First-principles data

LDA predicts that rhombohedral perovskite AlLaO₃ (+3% biaxial strain parallel to (112̄0), zero out-of-plane strain) has a harmonic average of the effective mass of holes over crystal directions of 1.354 m₀, a strain energy of 26.61 meV per atom and an avg. in-plane stress (+ = tension) of 13.18 GPa. MS2 gives AuIn₃ in Fm3̄m (remark: doubtful) a mean magnitude of the group velocity on the Fermi surface of 11.30 10⁵ m/s. HSE03 predicts that hexagonal Y₂O₂S in P3̄m1 has a computed smallest valence-to-conduction band gap at the same k-point of 4.176 eV. HSEsol gives Ga₃Sc₂AlN₆ in P3m1 a computed bandgap of 2.55 eV. r2SCAN predicts that CeLaBr₆ in P6̄ (uniaxial strain ε = +3% along [0001]) has a computed bandgap of 0.00 eV. PBE0@PBE gives Al₃Ga₂InSb₆ in Cm a computed bandgap of 1.87 eV. HSE06 gives HfZrSiO₆ in P2 a computed bandgap of 6.27 eV. CHGNet 0.3.0 (machine-learned potential) predicts that TiSi₂O₆ in C222 (P = 2 GPa) has an average volume per atom of 15.7 Å3/atom. PET-OMat-S (machine-learned potential) predicts that Ni₂CoCu in P6̄m2 has a C44 of 59.79 GPa, a ν_VRH of 0.314, a longitudinal wave velocity of the polycrystalline aggregate of 5.608 km s⁻¹, a S-wave velocity of the polycrystalline material of 2.919 km s⁻¹ and an elastic Debye temperature θD of 436.7 K. MACE-MPA-0 (machine-learned potential) gives CaC2-type YC₂ (+3% biaxial strain parallel to (100)) a strain energy of 22.37 meV per atom and an avg. in-plane stress (+ = tension) of 7.981 GPa. PBE predicts that Zr₃GeO₈ in Pmmm (uniaxially strained by +3% along [010], zero transverse strain) has a harmonic average of the effective mass of holes over crystal directions of 2.192 m₀, a strain energy of 11.73 meV per atom and a stress along the uniaxial loading direction (positive for tension) of 10.14 GPa. rigid-ion Morse (force field) gives Ba2TiSnO6 in Pmm2 (+1% uniaxial strain along [001]) (remark: doubtful) a strain energy of 0.710 meV per atom and a stress along the uniaxial loading direction (positive for tension) of 1.685 GPa. PBE predicts that Ti₂SrBaO₆ in Fm3̄m (uniaxial strain ε = +3% along [111]) has a computed bandgap of 1.71 eV. Experimentally, Ba0.5Sr0.5TiO3 (alloy, Pm-3m) has an optical gap of 3.05 eV (film, spin-coated at 5500 rpm on Si(100), annealed 850 C, reflectance Tauc plot). PBEsol gives MnS in Fm3̄m (remark: not the ground state) an average volume per atom of 15.3 Å3/atom. When it is measured, the volume is 17.82 Å³/atom (diffraction). GFN1-xTB (tight binding) predicts that fluorite-type CoSi₂ has a frequency of the lowest Γ-point optical mode (negative values denote imaginary frequencies) of 309.2 cm^-1. SevenNet-0 (machine-learned potential) predicts that Pt₄Ge₃Si₃ in Pm (sheared by +4.5% between the [100] and [001] axes) has a strain energy of 4.106 meV per atom and a σ_shear of 1.679 GPa. GFN1-xTB (tight binding) gives ZrS₂ in P2₁/c (+1.2% biaxial strain parallel to (001)) (remark: doubtful) a CBM effective mass of 2.93 m₀. PET-OMat-S (machine-learned potential) predicts that 14H-SiC in P3m1 (uniaxial strain ε = -0.8% along [11̄00]) has an average volume per atom of 10.4 Å3/atom. Experimentally, unstrained SiC (P3m1) has a volume of 10.35 Å³/atom (diffraction). MACE-MPA-0 (machine-learned potential) gives Al₆CuAuHf₄ in C2/m (remark: without LO-TO splitting) a maximum zone-center phonon frequency (no LO-TO splitting) of 421 cm^-1. PET-MAD-S 1.6 (machine-learned potential) predicts that AlNi₄As₃ in P6̄m2 (uniaxial strain ε = -1% along [0001]) has an average volume per atom of 13.8 Å3/atom. SevenNet-0 (machine-learned potential) predicts that HfSn₃F₁₀ in Pmmm has an average volume per atom of 13.9 Å3/atom. r2SCAN predicts that Mo₂CrTaP₄ in Pmm2 has an average volume per atom of 14.3 Å3/atom. MS2 predicts that hexagonal VBaSe₃ in P6₃/mmc (ISPIN = 1) (remark: doubtful: it includes the strain energy of another functional's geometry) has an energy relative to the ferromagnetically initialized configuration of 296.1 meV per V atom. PBEsol predicts that GeSnS2Se2 in P3m1 (remark: doubtful: it includes the strain energy of another functional's geometry) has a heat of formation of -0.28 eV per atom.